DFT results

| Crystal | Symmetry | Case | Method | Remark | Result | observed |
|---|---|---|---|---|---|---|
| ordered Hf0.25Ti0.75O2 | P2/m | -1% biaxial strain in the (100) plane | DFT (LDA) | - | hole mass (harmonic mean over directions) 2.530 m_e; energy relative to the unstrained cell 2.219 meV/atom; mean in-plane stress, positive in tension -3.134 GPa | - |
| LaBiAl2O6 | P4/mmm | - | DFT-PBE | - | volume 11.0 Å³ per atom | - |
| langasite-type Ba3Ga3Si2TaO14 | - | - | DFT-PBEsol | - | electron effective mass 0.55 electron masses | - |
| CaCr3O7 | Pmmn | - | PBE+U | - | formation energy -2.15 eV per atom | - |
| AlBNP | P-6m2 | - | r²SCAN+D3(BJ) | - | formation energy -0.56 eV per atom | - |
| MgCdZn2O4 | Amm2 | +1.5% uniaxial strain along [010], other dimensions held | DFT-PBE | without LO-TO splitting | highest zone-center phonon 548 cm⁻¹ | - |
| Mo4AlSe8 | F-43m | started as F-43m | DFT-PBEsol | - | magnetic moment 0.07 μB per atom | - |
| cubic fluorite SnO2 | - | - | DFT-PBE | - | volume 11.4 Å³ per atom | SnO2 (P42/mnm): volume = 11.92 Å³/atom (diffraction) |